Within PBE, Be$_{2}$AlN$_{2}$Cl [P$\bar{6}$m2, no. 187] is found to have a volume of 9.6 Å³/atom.

Within vdW-DF, Ta2ZrCN2 [Cm] (on the lattice of Ta2NbCN2) is found to have a density of states within about 0.4 eV of the Fermi level of 0.412 states/eV per atom.

Within PBE, SnGe2Si [Cm] (R3m order with 75% unlike pairs) is found to have a density of states within about 0.4 eV of the Fermi level of 0.088 states/eV per atom and an energy relative to the Cm order with 62% unlike pairs of 35.21 meV/atom.

Within GLLB-SC, SnGe$_{3}$Se$_{2}$S$_{2}$ [Pm, no. 6] (+3% biaxial strain in the (001) plane, other dimensions held) is found to have a hole mass (harmonic mean over directions) of 0.670 m_e.

silver was studied in PBEsol, where its bulk modulus equals 116 GPa. In the lab, it shows a bulk modulus of 101.2 GPa (single crystal, from literature single-crystal elastic constants).

Within GW (G0W0 from PBE), cubic cesium lead bromide is found to have a computed band gap of 2.54 eV.

Within PBEsol, Cu$_{2}$ZnSnS$_{3}$Se [P1, no. 1] (P1 order with 50% unlike pairs) (remark: doubtful: the gap is so narrow that the bands may be crossed or inverted) is found to have a computed band gap of 0.07 eV.

Within HSE06@PBE, a nanosheet of molybdenum trioxide (+1% biaxial strain in its plane) is found to have a computed band gap of 3.40 eV.

TaNb2VO10 [Amm2] was studied in PBEsol, where its volume equals 16.3 Å³/atom.

Within PBEsol, K$_{2}$Zn$_{6}$O$_{7}$ [P4$_{2}$/mnm, no. 136] (+1.5% biaxial strain in the (100) plane, other dimensions held) is found to have an electron effective mass of 0.21 m_e.

TiHf$_{2}$O$_{6}$ [C222, no. 21] (+1.2% shear strain between [100] and [010]) was studied in PET-OMat-S (machine-learned potential), where its energy relative to the unstrained cell equals 0.181 meV/atom and its shear stress equals 0.206 GPa.

Within PW91, TiSiTaC$_{3}$ [Imm2, no. 44] is found to have a density of states within about 0.4 eV of the Fermi level of 0.365 states/eV per atom.

CrNbN$_{2}$ [Fd$\bar{3}$m, no. 227] was studied in PBEsol, where its volume equals 9.5 Å³/atom.

Within PBEsol, BaCu2S2 [I4/mmm] (+2% uniaxial strain along [100]) is found to have an energy relative to the unstrained cell of 2.657 meV/atom and a uniaxial stress, positive in tension of 2.405 GPa.

TlTiOSe [Pmm2, no. 25] was studied in r2SCAN, where its density of states within about 0.2 eV of the Fermi level equals 0.360 states/eV per atom, its mean Fermi velocity equals 4.029 10⁵ m/s, its spin polarisation near the Fermi level equals 46.56 % and its largest spin moment on one atom equals 0.385 μB.

Within LDA, ilmenite-type manganese metastannate is found to have a largest spin moment on one atom of 4.733 μB.

MgZnO$_{2}$ [P$\bar{4}$m2, no. 115] (-1.2% biaxial strain in the (100) plane) was studied in rigid-ion Morse (force field) (remark: without LO-TO splitting), where its highest zone-center phonon equals 614 cm-1.

Na$_{4}$SSe [P4/mmm, no. 123] (+2% biaxial strain in the (001) plane) was studied in PBEsol, where its volume equals 25.0 Å³/atom.

Within rev-vdW-DF2, ZrTi$_{2}$Si$_{2}$Ge [Cmmm, no. 65] (+0.75% uniaxial strain along [100]) is found to have a density of states within about 0.2 eV of the Fermi level of 0.548 states/eV per atom, an energy relative to the unstrained cell of 0.418 meV/atom and a uniaxial stress, positive in tension of 1.107 GPa.

PtAg [P$\bar{6}$m2, no. 187] (+2.25% uniaxial strain along [0001]) was studied in WC, where its volume equals 16.0 Å³/atom.

Within LDA, NbReS$_{2}$Se$_{2}$ [P3m1, no. 156] is found to have a density of states within about 0.2 eV of the Fermi level of 0.807 states/eV per atom.

Within GFN1-xTB (tight binding), InGaAlP3 [Imm2] (+2% biaxial strain in the (001) plane, other dimensions held) is found to have an energy relative to the unstrained cell of 8.745 meV/atom and a mean in-plane stress, positive in tension of 2.887 GPa.

VSn$_{3}$S$_{8}$ [R$\bar{3}$m, no. 166] was studied in PET-OMat-S (machine-learned potential), where its bulk modulus equals 37 GPa.

Within PBE, PdNi$_{3}$Ge$_{4}$ [Pm, no. 6] (at 15 GPa) is found to have a density of states at the Fermi level of 0.241 states/eV per atom.

RuIrNi$_{2}$Al$_{4}$ [R$\bar{3}$m, no. 166] was studied in SevenNet-0 (machine-learned potential), where its volume equals 12.9 Å³/atom.

Within PBEsol, TiSn$_{3}$S$_{8}$ [R$\bar{3}$m, no. 166] is found to have a volume of 22.2 Å³/atom.

Within MEAM (force field), MnFeNi$_{6}$ [Fm$\bar{3}$m, no. 225] is found to have a longitudinal speed of sound in a polycrystal of 5.716 km/s, a transverse speed of sound in a polycrystal of 2.970 km/s and an elastic Debye temperature of 441.4 K.

Within PBE, alpha-gallium oxide (-1% biaxial strain in the (0001) plane) is found to have a strain normal to the (0001) plane of 0.716 %.

Within Stillinger-Weber (force field), hexagonal cadmium selenide (-1% uniaxial strain along [0001]) is found to have a lowest optical phonon at the zone centre (negative if imaginary) of 74.14 cm⁻¹.

Au4ZrS4 [I-42m] was studied in MACE-MPA-0 (machine-learned potential), where its lowest optical phonon at the zone centre (negative if imaginary) equals -35.74 cm⁻¹.

Within PBE, Ge$_{2}$Bi$_{2}$Te$_{5}$ [Cm, no. 8] (+1.6% biaxial strain in the (001) plane) is found to have a computed band gap of 0.18 eV.

VTaO$_{4}$ [I$\bar{4}$m2, no. 119] (spins alternating (001) planes) was studied in PBEsol, where its magnetic moment equals 0.00 μB/atom.